When gallium arsenide (P42/mnm) (+1.2% biaxial strain in the (001) plane) is calculated with GGA-PBEsol, the atomic volume is 24.7 Å^3/atom. As measured, unstrained GaAs (F-43m) has a volume of 22.59 Å³/atom (diffraction).

We ran PET-MAD-S 1.6 (machine-learned potential) on Ta5Mo (Cmmm) (remark: without LO-TO splitting) and found that its highest optical phonon frequency at Γ is 180 cm^-1.

When Hg3SSe2 (P3m1) is calculated with GGA-PBEsol (remark: without LO-TO splitting), the highest optical phonon frequency at Γ is 264 cm^-1.

When ordered In0.5Ga0.5N (R3m) is calculated with GGA-PBEsol, the atomic volume is 13.4 Å^3/atom.

When NbFe2In (Fm-3m) is calculated with OFR2, the E_f is 0.00 eV per atom.

When TaV2N3 (P4/mmm) (on the lattice of TaNb2N3) is calculated with LDA+SOC, the net magnetization is 0.04 μB/atom.

We ran GGA-PBEsol on Ba2ZrSnO6 (Fm-3m) (remark: without LO-TO splitting) and found that its highest optical phonon frequency at Γ is 770 cm^-1.

We ran GGA-PBEsol on B20 RuGe (+0.75% biaxial strain in the (111) plane) (remark: without LO-TO splitting) and found that its highest optical phonon frequency at Γ is 300 cm^-1.

We ran GW (G0W0@r2SCAN) on KRbLaYTe4 (P2/m) and found that its calculated VBM–CBM gap is 2.50 eV.

We ran HSE on Mo2AlRh (Cmmm) and found that its atomic volume is 14.5 Å^3/atom.

We ran HSE on ordered HgIn0.5Al0.5I2 (P1) (+1.5% biaxial strain in the (001) plane) (remark: without LO-TO splitting) and found that its highest optical phonon frequency at Γ is 337 cm^-1.

We ran GGA-PBEsol on TiTaMo2 (Fm-3m) (remark: without LO-TO splitting) and found that its highest optical phonon frequency at Γ is 270 cm^-1.

When AgTlGeF6 (P312) (-4.5% biaxial strain in the (0001) plane) is calculated with GGA-PBEsol (remark: without LO-TO splitting), the highest optical phonon frequency at Γ is 572 cm^-1.

When La2Y2O4TeSe (Amm2) (-1% biaxial strain in the (001) plane) is calculated with LC-ωPBE, the calculated smallest valence-to-conduction band gap at the same k-point is 7.610 eV.

We ran AM05 on Ca2ZnSnN (P4/mmm) (remark: doubtful: it includes the strain energy of another functional's geometry) and found that its E_f is -0.54 eV per atom.

We ran GLLB-SC on aluminum selenide (Imm2) and found that its calculated VBM–CBM gap is 3.16 eV. In the lab, Al2Se3 (α) shows a band gap of 3.1 eV.

When TaMnIrAl (F-43m) (-0.75% uniaxial strain along [111]) is calculated with HSE, the cell parameter a is 6.063 angstrom, the ρ_calc is 13.56 g/cm³, the mean nearest-neighbour distance is 2.607 angstrom, the shortest Ir–neighbor distance in the first coordination shell is 2.609 angstrom, the distance from iridium to the furthest atom in its first coordination sphere is 2.631 angstrom and the mean lateral strain ε_lat is 0.167 %.

When SrCo2B2N (I4/mmm) (at 5 GPa) is calculated with PET-OMat-S (machine-learned potential) (remark: without LO-TO splitting), the highest optical phonon frequency at Γ is 1107 cm^-1.

We ran HSE on Hf4CN3 (P-3m1) (on the lattice of Nb4CN3) and found that its calculated VBM–CBM gap is 0.00 eV.

We ran HSE on Li3VTe4 (P-43m) and found that its calculated smallest valence-to-conduction band gap at the same k-point is 2.078 eV.

When B2NP (R3m) (-0.75% biaxial strain in the (0001) plane) is calculated with GFN1-xTB (tight binding), the atomic volume is 8.8 Å^3/atom.

When alpha-tin (+4.5% shear strain between [110] and [001]) is calculated with HSE12s, the density of states N(E) averaged over approximately E_F ± 0.2 eV is 0.026 states/eV per atom.

When Sb4GaP4As (Imm2) is calculated with GGA-PBEsol, the E_f is 0.25 eV per atom.

We ran HSE on CoNiZnSn (F-43m) (remark: doubtful) and found that its minimum optical phonon frequency ω_min at the Γ point (imaginary modes negative) is 155.6 cm^-1.